Computed values

PBEsol+D3(BJ)-ATM predicts that CO2 (P42/mnm) has a calculated electronic band gap of 6.59 eV.
HSE06+D3(BJ) predicts that S (C2/m) (at p = 4 GPa) has a calculated electronic band gap of 0.49 eV. Experimentally, S (Fddd) at ambient pressure has a band gap of 2.5 eV.
HSE06 hybrid DFT predicts that Ni3Pt4 (R3) (alternating spin-up and spin-down (0001) planes) has a calculated electronic band gap of 0.00 eV.
DFT-LDA predicts that AlPdLa (P-6m2) has a calculated electronic band gap of 0.00 eV.
HSE06+D3(BJ) predicts that ZrTa2VS8 (P2/m) has a calculated electronic band gap of 0.00 eV.
HSE06+D3(BJ) predicts that VH4 (Cccm) has a calculated electronic band gap of 0.00 eV.
DFT (PBEsol) predicts that RuGe (C2/m) (+2% uniaxial strain along [001]) has a calculated electronic band gap of 0.00 eV. Measurements on unstrained RuGe (B20 cubic, P213) find a band gap of 0.15 eV (ceramic, electrical resistivity).
HSE06 hybrid DFT gives ScMn3S4 (R-3m) a calculated electronic band gap of 0.00 eV.
HSE06 hybrid DFT gives geikielite (TiMgO3) (-4.5% [0001] uniaxial strain) a calculated electronic band gap of 5.21 eV. When unstrained TiMgO3 (R-3) is measured, the band gap is 3.7 eV (298 K).
DFT-LDA gives Ga2SbP3 (P3m1) a calculated electronic band gap of 0.00 eV.
HSE12s predicts that ZnV4C2As (P-6m2) (uniaxial strain ∥ [11-20]: +1.5%, transverse dimensions constant) has a calculated electronic band gap of 0.00 eV.
HSE06 hybrid DFT gives PdCsC2N2Br (I4/mmm) a calculated electronic band gap of 3.03 eV.
PBEsol0 gives Sn2CdMgCs4 (C2/m) a calculated electronic band gap of 1.30 eV.
AM05 gives PbGeSi4N8 (I-4) (+4.5% shear strain between [100] and [001]) a calculated electronic band gap of 1.93 eV.
M06-2X gives CsSnBr3 (P4/mbm) (-1.5% biaxial strain in the (001) plane) a calculated electronic band gap of 3.45 eV.
HSE06 hybrid DFT gives CsKMoOF5 (Imm2) (-2% biaxial strain in the (010) plane) a calculated electronic band gap of 3.39 eV.
PBEsol+DMFT predicts that Nb4C5 (I4/m) has a calculated electronic band gap of 0.00 eV.
HSE06 hybrid DFT gives Al2Ga3InAs2Sb4 (P1) (P1 ordering, 36% unlike pairs) a calculated electronic band gap of 0.90 eV.
HSE06 hybrid DFT predicts that InNiPtMg (F-43m) (at p = 2 GPa) has a calculated electronic band gap of 0.00 eV.
mBEEF gives TaTiCr2N4 (Cm) a calculated electronic band gap of 0.00 eV.
r2SCAN meta-GGA predicts that CaWAs3 (C2/m) has a calculated electronic band gap of 0.00 eV.
HSE06+D3(BJ) predicts that NbI5 (P-1) (at 6 GPa) has a calculated electronic band gap of 0.66 eV. In the lab, NbI5 (phase not stated) at ambient pressure shows a band gap of 1.0 eV.
MVS gives Sn3TiSSe7 (P3m1) a calculated electronic band gap of 0.47 eV.
WC predicts that Ta7Mo (I4/mmm) has a calculated electronic band gap of 0.00 eV.
DFT-LDA gives C4Cl4S3 (P-1) (biaxial ε_∥ = +1.5%, (001) plane) a calculated electronic band gap of 1.70 eV.
DFT (PBEsol) gives Al4In2As5P (P3m1) a calculated electronic band gap of 0.79 eV.
WC predicts that Zn2Hg4CdBeTe8 (Cm) (at p = 2 GPa) (remark: doubtful: the gap is so narrow that the bands may be crossed or inverted) has a calculated electronic band gap of 0.02 eV.
optPBE-vdW predicts that Ni2CoFe (I4/mmm) (biaxial ε_∥ = +1.2%, (001) plane) has a calculated electronic band gap of 0.00 eV.
HSE06 hybrid DFT predicts that YLaAl4 (F-43m) has a calculated electronic band gap of 0.00 eV.
AM05 predicts that CuCo4Sc5 (P4/mmm) has a calculated electronic band gap of 0.00 eV.
OFR2 predicts that Rh2YP2 (P4/nmm) has a calculated electronic band gap of 0.00 eV.
GW (G₀W₀@r2SCAN) gives MoO3 (Cmcm) (-1% [100] uniaxial strain) a calculated electronic band gap of 0.67 eV. Experimentally, unstrained MoO3 (α, orthorhombic) has a band gap of 3.0 eV (bulk, approximate value).